ZnMgO₂ (space group P4/mmm), uniaxial ε_[110] = -2.4%, ε⊥ = 0; PBEsol; E_strain: 5.988 meV atom⁻¹; stress along the uniaxial loading direction (positive for tension): -7.599 GPa
SnSi₄C₅ (space group I4̄m2); LDA; CBM effective mass: 0.30 m₀
tetragonal PbTiO3 (space group P4mm); r2SCAN+rVV10; calculated band gap: 2.02 eV
Ni₃CdCs₄F₁₂ (space group R3̄m), ε_biax = +3.6% in the (0001) plane; r2SCAN; a: 6.428 Å; length of lattice vector c: 29.22 Å; volumetric mass density: 4.994 g/cm3; average nearest-neighbor distance: 2.257 Å; minimum distance from Cd to its nearest neighbors: 2.287 Å; longest Cd bond length in the first coordination shell: 2.287 Å; vs experiment: unstrained Ni3CdCs4F12 (R-3m): a = 6.21, c = 30 Å (diffraction)
ThSbTe (space group P4/nmm), ε_biax = -2% in the (100) plane; r2SCAN; calculated band gap: 0.00 eV
AlB3N4 (space group P-6m2); PBE+D3(BJ); a: 2.706 Å; length of lattice vector c: 13.02 Å; volumetric mass density: 2.321 g/cm3; average nearest-neighbor distance: 1.563 Å
RbNa2FeF5 (space group P4/mbm); PBE+U; volume: 15.8 Å³/atom
In3PAsSb (space group Pm); MACE-MPA-0 (machine-learned potential); ΘD (elastic): 207.4 K
SnSiO4 (space group P-3m1); r2SCAN; calculated band gap: 2.55 eV
WZ GaAs; PBE (remark: doubtful: it includes the strain energy of another functional's geometry); total energy per atom referenced to the zinc-blende (B3) structure: 12.46 meV atom⁻¹
WGa₃In₃O₁₂ (space group R3); PBE; hole effective mass mh* harmonically averaged over directions: 4.397 m₀
Sn2Ge3Si3 (space group Cm), +1.6% uniaxial strain along [001]; MACE-MPA-0 (machine-learned potential); volume: 25.0 Å³/atom
NbTaC₂ (space group P6̄m2); PBEsol; volume: 12.9 Å³/atom
SnHfSr₂O₆ (space group P4/mmm); PBEsol; calculated band gap: 2.70 eV
Mn₂Na₂AsSb (space group P4mm); PBE0 (remark: doubtful: the step to a band edge, which was taken from another method's bands, may not hold here); calculated band gap: 1.89 eV
Cr₅B₃ (space group I4/mcm), -1.2% uniaxial deformation along [001]; PET-OMAD-S (machine-learned potential); E_strain: 1.672 meV atom⁻¹; stress along the uniaxial loading direction (positive for tension): -4.925 GPa
ReCl₆ (space group R3̄); rev-vdW-DF2; density of states within about 0.2 eV of the Fermi energy: 0.630 states/eV per atom; degree of spin polarisation around EF: 69.69 %; largest local magnetic moment (spin contribution): 0.772 μ_B
HfSe₂, freestanding sheet, +1% in-plane biaxial strain; PBE; calculated band gap: 0.81 eV
Al3PAsSb (space group P3m1); SevenNet-l3i5 (machine-learned potential); formation energy: -0.39 eV atom⁻¹
In₂HgSe₄ (space group I4̄), ε_biax = +1.5% in the (001) plane; r2SCAN; calculated direct band gap: 1.055 eV; vs experiment: unstrained In2HgSe4 (I-4): band gap = 1.58 eV (experimental column of Table 2)
SnCSi (space group C2/m); LDA; volume: 16.4 Å³/atom
ScNaTe₂ (space group I4/mcm), under 1 GPa pressure; PBE+D3(BJ); calculated band gap: 0.46 eV; vs experiment: ScNaTe2 (R-3m) at ambient pressure: band gap = 1.2 eV (powder, optical absorption)
SnPbSc₂O₆ (space group R3̄); HSEsol; calculated band gap: 4.37 eV
antifluorite Rb₂S, ε_biax = -2% in the (001) plane; r2SCAN (remark: without LO-TO splitting); highest phonon wavenumber at q = 0 (without LO–TO splitting): 157 1/cm